DFT results

hexagonal Co5 Ir1 in P-62m, hexagonal | PBEsol+DMFT | largest lasting magnetic moment of any d shell in the paramagnetic regime: 0.653 μ_B | maximum equal-time d-shell moment: 1.599 μ_B | quasiparticle mass enhancement factor m*/m<sub>b</sub>: 1.866
NiO in R-3m | rigid-ion Morse (force field) | V/N: 9 Å^3/atom [measured: NiO (Fm-3m): volume 9.08 Å³/atom (diffraction)]
orthorhombic Al3 Ti5 in Cmmm, orthorhombic | PET-OMAD-S (machine-learned potential) | V/N: 16 Å^3/atom
Ta3VMn4Co8 in Pm-3m, +1% biaxial strain in the (111) plane | DFT (r2SCAN) | total magnetic moment per atom: 1.5 Bohr magnetons per atom
bixbyite In<sub>2</sub>O<sub>3</sub> in Ia-3, cubic, biaxial ε<sub>∥</sub> = +1.5%, (111) plane | DFT (r2SCAN) | strain energy per atom: 4.288 meV atom⁻¹ | average in-plane stress (σ<sub>xx</sub> + σ<sub>yy</sub>)/2 (tensile > 0): 3.674 GPa
rhombohedral Ba4 O12 Ru2 Ta1 Zr1 in R-3m, rhombohedral, biaxial ε<sub>∥</sub> = +0.5%, (0001) plane | DFT-PBEsol | total magnetic moment per atom: 0.1 Bohr magnetons per atom
orthorhombic Cu1 In5 Ni2 in Imm2, orthorhombic | hybrid DFT (HSE06) | V/N: 20 Å^3/atom
trigonal Al3 Cu1 Sc2 in P3m1, trigonal | DFT-PBEsol | elastic tensor component C<sub>33</sub>: 89.82 GPa | elastic tensor component C<sub>44</sub>: 70.65 GPa | ν<sub>VRH</sub>: 0.222 | longitudinal sound speed in the polycrystalline material: 6.598 km s⁻¹ | speed of sound (shear waves, polycrystal): 3.945 km s⁻¹ | elastic-constant Debye temperature T<sub>D</sub>: 502.7 K